monoclinic Ni3NbO6 (space group C2/c)
functional: r²SCAN+U
volume: 10.5 Å³ per atom

Ti5Mn2Pd3 (space group R-3m)
functional: DFT (r2SCAN)
volume: 15.3 Å³ per atom

rhombohedral CaCdO2 (space group R-3m)
functional: r²SCAN+rVV10
volume: 13.2 Å³ per atom

BiOS (space group P21/m)
functional: r²SCAN+rVV10
volume: 19.5 Å³ per atom

MgAu2Al (space group Fm-3m)
functional: DFT (r2SCAN)
volume: 16.7 Å³ per atom

Zr9C8Sb2 (space group P-6m2)
functional: DFT (r2SCAN)
volume: 15.4 Å³ per atom

hexagonal W2MoN3 (space group P-62m)
functional: DFT (r2SCAN)
volume: 10.2 Å³ per atom

TbH3 (space group Pmmn)
functional: DFT (r2SCAN)
volume: 8.9 Å³ per atom

tetragonal MgInN (space group P4/nmm)
functional: DFT (r2SCAN)
volume: 18.1 Å³ per atom

monoclinic BiRuTaO7 (space group P21)
functional: r²SCAN+rVV10
volume: 13.3 Å³ per atom

Zr2O (space group Pnnm), no spin
functional: DFT (r2SCAN)
volume: 15.9 Å³ per atom

Mg2SnMoSe6 (space group P-1)
functional: r²SCAN+rVV10
volume: 23.4 Å³ per atom

orthorhombic Ta4B3 (space group Cmcm)
functional: DFT (r2SCAN)
volume: 12.4 Å³ per atom

tetragonal Ta2Fe6C (space group I4/mmm)
functional: DFT (r2SCAN)
volume: 12.6 Å³ per atom

SrSn8 (space group P-3m1), no spin
functional: r²SCAN+rVV10
volume: 34.2 Å³ per atom

trigonal LaSn3Si3 (space group P-3)
functional: DFT (r2SCAN)
volume: 24.4 Å³ per atom

Zn2ZrS4 (space group P-31m)
functional: r²SCAN+rVV10
volume: 21.1 Å³ per atom

monoclinic Mn3BeB16 (space group P2/m)
functional: DFT (r2SCAN)
volume: 7.2 Å³ per atom

Mg2Bi (space group P-3m1)
functional: DFT (r2SCAN)
volume: 31.8 Å³ per atom

uzonite (tetraarsenic pentasulfide)
functional: r²SCAN+rVV10
volume: 25.2 Å³ per atom
experimental value: volume 25.16 Å³/atom (diffraction)

orthorhombic Y2Ni2S5 (space group Cmcm)
functional: r²SCAN+rVV10
volume: 19.1 Å³ per atom

TiMo4Ga2 (space group Pm)
functional: DFT (r2SCAN)
volume: 15.1 Å³ per atom

triclinic AuSb2Xe2F12 (space group P-1)
functional: r²SCAN+rVV10
volume: 17.6 Å³ per atom

monoclinic CoAu2Mo2Te5 (space group P21/m)
functional: r²SCAN+rVV10
volume: 23.1 Å³ per atom